Band gap: calculated and measured

CePd2Si2 (I4/mmm)
- experiment: 0 eV (a metal, no gap)
- calculated, HSE06: 0.00 eV
- calculated, LDA (VWN): 0.00 eV
- calculated, r²SCAN: 0.00 eV
- calculated, PBE+U: 0.00 eV
- calculated, N12: 0.00 eV

Ag2CdSiS4 (Pmn21)
- experiment: 2.56 eV (powder, diffuse reflectance)
- calculated, GW (G0W0 from r²SCAN): 2.38 eV
- calculated, PBE0: 2.93 eV
- calculated, HSE06: 2.21 eV
- calculated, PBEsol: 1.04 eV
- calculated, r²SCAN: 1.52 eV

alpha-SnSe (Pnma)
- experiment: 0.88 eV (B29)
- calculated, HSE06: 1.04 eV
- calculated, r²SCAN: 0.92 eV
- calculated, GW (G0W0 from r²SCAN): 1.28 eV
- calculated, GW (G0W0 from PBE): 0.80 eV
- calculated, PBEsol: 0.38 eV

CoSi3P3 (P21)
- experiment: 1.46 eV (powder, diffuse reflectance)
- calculated, r²SCAN+rVV10: 1.48 eV
- calculated, GW (G0W0 from r²SCAN): 1.68 eV
- calculated, r²SCAN: 1.48 eV
- calculated, HSE06: 1.89 eV
- calculated, evGW0: 1.66 eV

Ta2NiS5 (Cmcm)
- experiment: 0.3 eV (single crystal, 15 K, electronic Raman scattering)
- experiment: 0.27 eV (orthorhombic layered Cmcm, single crystal, infrared spectroscopy)
- calculated, LDA: 0.00 eV
- calculated, PBE0: 1.24 eV
- calculated, PBEsol: 0.00 eV
- calculated, r²SCAN: 0.00 eV
- calculated, PBE: 0.00 eV

SbSI (Pnma)
- experiment: 1.89 eV (paraelectric orthorhombic Pnma, single crystal, 300 K, optical absorption spectroscopy)
- experiment: 1.95 eV (optical gap, paraelectric, 300 K, optical absorption edge)
- calculated, r²SCAN: 1.94 eV
- calculated, HSE06: 2.18 eV
- calculated, LDA: 1.44 eV
- calculated, GW (G0W0 from PBEsol): 2.17 eV
- calculated, PBE: 1.64 eV

olivine Fe2SiS4
- experiment: 1.54 eV (direct)
- calculated, HSE06: 2.26 eV
- calculated, r²SCAN: 0.44 eV

MgWO4 (P2/c)
- experiment: 4.06 eV (wolframite, monoclinic)
- experiment: 4.95 eV (77 K, excitation threshold of thermally stimulated luminescence)
- experiment: 4.17 eV (optical gap, at an unstated temperature, by ultraviolet–visible spectroscopy, on a sample made by solid-state reaction)
- calculated, r²SCAN: 3.38 eV
- calculated, r²SCAN+rVV10: 3.35 eV
- calculated, HSE06: 4.39 eV
- calculated, GW (G0W0 from r²SCAN): 5.00 eV

SrIBr (Pnma)
- experiment: 5.7 eV (optical gap, 78 K)
- calculated, optB86b-vdW: 3.55 eV
- calculated, r²SCAN: 4.13 eV
- calculated, PBEsol: 3.43 eV
- calculated, rev-vdW-DF2: 3.57 eV
- calculated, HSE06: 4.57 eV

SrPtAs (P63/mmc)
- experiment: 0 eV (a metal, no gap)
- calculated, PBE: 0.00 eV
- calculated, LDA: 0.00 eV
- calculated, PBEsol: 0.00 eV
- calculated, HSE06: 0.00 eV
- calculated, r²SCAN: 0.00 eV

β-ZnP2
- experiment: 1.6 eV (a direct gap, at an unstated temperature, from exciton absorption spectra)
- experiment: 1.6 eV (black modification (type 2), single crystal, 2 K, from D exciton series, E perpendicular to c)
- calculated, rev-vdW-DF2: 0.73 eV
- calculated, r²SCAN: 0.97 eV
- calculated, PBE+D3: 0.77 eV
- calculated, LAK: 1.24 eV
- calculated, PBE: 0.75 eV

Na2SnO3 (C2/c)
- experiment: 4.2 eV (powder, diffuse reflectance at room temperature)
- calculated, GW (G0W0 from r²SCAN): 5.28 eV
- calculated, r²SCAN+D3(BJ): 3.36 eV
- calculated, HSE06: 4.39 eV
- calculated, PBEsol: 2.68 eV
- calculated, r²SCAN+rVV10: 3.45 eV